Computed values

When Ni₉Na₅O₁₆ (space group P2/m, #10) is calculated with PBE+U, the average volume per atom is 10.4 A^3/atom.
When zinc selenide is calculated with PBE+D3, the average volume per atom is 22.6 A^3/atom. When it is measured, the volume is 22.76 Å³/atom (diffraction).
When AlB₃N₂As₂ (space group Pmm2, #25) (at 4 GPa) is calculated with rev-vdW-DF2, the average volume per atom is 12.6 A^3/atom.
We ran r²SCAN on Ga₂ScYO₆ (space group P-3m1, #164) and found that its average volume per atom is 11.7 A^3/atom.
When perovskite samarium nickelate (space group Pnma, #62) is calculated with PBE+U, the average volume per atom is 11.4 A^3/atom. In experiments on it, the volume is 10.96 Å³/atom (diffraction).
We ran PBE+D3(BJ) on Se (space group Pm-3m) (started as R-3m) and found that its average volume per atom is 21.8 A^3/atom. In the lab, Se (P21/c) shows a volume of 29.25 Å³/atom (150 K, diffraction).
When CrLiKCl₆ (space group F-43m, #216) is calculated with GGA-PBEsol, the average volume per atom is 22.9 A^3/atom.
We ran GGA-PBE on Ni₃Zr₂Si₄ (space group Cmce, #64) and found that its average volume per atom is 13.8 A^3/atom.
We ran GGA-PBEsol on NaCl-type gadolinium bismuthide (-1.6% biaxial strain parallel to (111)) and found that its average volume per atom is 30.7 A^3/atom.
When GaIn₃O₆ (space group R-3, #148) is calculated with SevenNet-l3i5 (machine-learned potential), the average volume per atom is 12.4 A^3/atom.
When Ni₂CoFe₃ (space group C2/m, #12) is calculated with EAM (force field), the average volume per atom is 11.4 A^3/atom.
We ran rev-vdW-DF2 on Mo₃WTe₈ (space group Imm2, #44) (+3% biaxial strain parallel to (010)) and found that its average volume per atom is 26.5 A^3/atom.
We ran PET-OMat-S (machine-learned potential) on Ta₂NbTi₂C₅ (space group R3m, #160) (uniaxial strain ∥ [1-100]: -1%) and found that its average volume per atom is 10.8 A^3/atom.
When rhombohedral BTO (+2% biaxial strain parallel to (0001)) is calculated with GGA-PBEsol, the average volume per atom is 13.2 A^3/atom. As measured, unstrained BaTiO3 (R3m) has a volume of 12.83 Å³/atom (diffraction).
When Ti4C3N (space group R-3m) (-1.5% biaxial strain in the (0001) plane) is calculated with GFN1-xTB (tight binding), the average volume per atom is 9.5 A^3/atom.
When B1 indium nitride is calculated with revPBE, the average volume per atom is 13.3 A^3/atom. Measurements on InN (P63mc) find a volume of 15.39 Å³/atom (diffraction).